C2H10F7N2Ta (C2/c): calculated and measured properties

Volume: calculated: r2SCAN+rVV10 9.13 Å³/atom | experiment: 9.46 Å³/atom (100 K, diffraction)